Calculated properties

Task: estimate the rev-vdW-DF2 result for a 2D slab of S3 Se3 Sn2 Zr1 (space group Cm) (1L).
Answer: energy of formation -0.7 eV/atom

Q: What does MACE-MPA-0 (machine-learned potential) give for Ca3 Hg4 Sr3 (space group Amm2)?
A: The energy of formation is -0.5 eV/atom.

Task: estimate the r2SCAN result for Sn3Si5 (space group Pm).
Answer: energy of formation 0.2 eV/atom

Task: estimate the PBE+D4 result for a 2D slab of Ga1 S1 (space group R-3m) (1L) (remark: doubtful: it includes the strain energy of another functional's geometry).
Answer: energy of formation -0.7 eV/atom

Q: What does SevenNet-0 (machine-learned potential) give for CoFe (space group P-6m2)?
A: The energy of formation is -0.1 eV/atom.

Task: estimate the PBEsol result for C1 Ge1 Si2 (space group I-42d).
Answer: energy of formation 0.1 eV/atom

Q: What does PBEsol give for As1 Ni1 Si1 (space group F-43m) (remark: doubtful: it includes the strain energy of another functional's geometry)?
A: The energy of formation is -0.2 eV/atom.

Task: estimate the MS2 result for beta-quartz GeO2 (remark: doubtful: it includes the strain energy of another functional's geometry).
Answer: energy of formation -1.5 eV/atom
Experiment gives GeO2 (phase not stated) a formation enthalpy of -580 kJ/mol (298 K).

Task: estimate the r2SCAN result for A15 V3Si (space group Pm-3n).
Answer: energy of formation -0.5 eV/atom
In experiments on it, the formation enthalpy is -36 kcal/mol (298 K).

Task: estimate the PBEsol result for Al1 Ga4 P4 Sb1 (space group Cm) (remark: doubtful: it includes the strain energy of another functional's geometry).
Answer: energy of formation -0.3 eV/atom

Q: What does PBE+D3(BJ) give for Ca3 Mg8 Sr1 (space group P3m1) (remark: doubtful: it includes the strain energy of another functional's geometry)?
A: The energy of formation is -0.1 eV/atom.

Task: estimate the MACE-MPA-0 (machine-learned potential) result for K1 La1 O3 Pd1 (space group C2/m).
Answer: energy of formation -2.1 eV/atom

Task: estimate the PBEsol result for Co1 Cs2 F6 Li1 (space group R-3m).
Answer: energy of formation -2.5 eV/atom

Task: estimate the rev-vdW-DF2 result for Nb1 Se8 W3 (space group Pm).
Answer: energy of formation -0.5 eV/atom

Q: What does r2SCAN give for Al1 Mo6 Pt1 (space group Pm-3) (remark: doubtful: it includes the strain energy of another functional's geometry)?
A: The energy of formation is -0.2 eV/atom.

Q: What does PBEsol give for Ni2GeSi (space group Pmm2)?
A: The energy of formation is -0.4 eV/atom.

Q: What does r2SCAN give for Sc2Nb2AuAg (space group Cm)?
A: The energy of formation is -0.1 eV/atom.

Q: What does PBEsol give for Sn3SiGe2C2 (space group P3m1)?
A: The energy of formation is 0.5 eV/atom.

Task: estimate the PBE result for Ga1 In1 Sb2 (space group Cm).
Answer: energy of formation 0.0 eV/atom

Task: estimate the PBEsol result for Cd1 Mg1 Se5 Zn3 (space group Imm2).
Answer: energy of formation -0.7 eV/atom

Task: estimate the WC result for Ge5 Pb2 Si3 (space group Cm) (remark: doubtful: it includes the strain energy of another functional's geometry).
Answer: energy of formation 0.2 eV/atom

Task: estimate the SevenNet-l3i5 (machine-learned potential) result for Ce1 O4 Si1 (space group I41/amd).
Answer: energy of formation -3.1 eV/atom
As measured, it has a formation enthalpy of -1972 kJ/mol, or -3.406 eV/atom (powder, 298 K, oxide melt solution calorimetry).

Task: estimate the PBEsol result for Ir1 Na8 O8 Pt1 (space group P4/m) (remark: doubtful: a missing or small moment may come from starting with too little spin, or none).
Answer: energy of formation -1.2 eV/atom

Task: estimate the PBE result for Bi2 Ge1 Te4 (space group R-3m) (remark: doubtful: it includes the strain energy of another functional's geometry).
Answer: energy of formation -0.2 eV/atom
When it is measured, the formation enthalpy is -149.8 kJ/mol, or -0.2218 eV/atom (powder, 298 K, EMF of concentration cells).

Q: What does LAK give for zinc-blende TiC (space group F-43m) (remark: doubtful: it includes the strain energy of another functional's geometry)?
A: The energy of formation is -0.3 eV/atom.
In experiments on TiC (Fm-3m), the formation enthalpy is -183.4 kJ/mol (298 K).

Task: estimate the LDA result for Cs2SnBrCl2I3 (space group Cm) (remark: doubtful: it includes the strain energy of another functional's geometry).
Answer: energy of formation -1.4 eV/atom

Task: estimate the PBEsol result for Al1 Hf4 Zr3 (space group P-6m2).
Answer: energy of formation -0.1 eV/atom

Q: What does PBE give for Mo1 N2 Ta1 (space group P-3m1) (remark: doubtful: it includes the strain energy of another functional's geometry)?
A: The energy of formation is -0.7 eV/atom.

Task: estimate the r2SCAN result for Ga2 Se1 Te1 (space group R3m) (remark: doubtful: it includes the strain energy of another functional's geometry).
Answer: energy of formation -0.5 eV/atom

Task: estimate the PBE result for Bi4 S3 Se2 Te1 (space group Cm) (remark: doubtful: it includes the strain energy of another functional's geometry).
Answer: energy of formation -0.3 eV/atom

Q: What does PBE+D3(BJ) give for a 2D slab of Bi1 Sb1 Se1 Te2 (space group C2/m) (1L)?
A: The energy of formation is -0.2 eV/atom.

Task: estimate the SevenNet-0 (machine-learned potential) result for zinc-blende AlAs (space group F-43m).
Answer: energy of formation -0.5 eV/atom
In experiments on it, the formation enthalpy is -29 kcal/mol.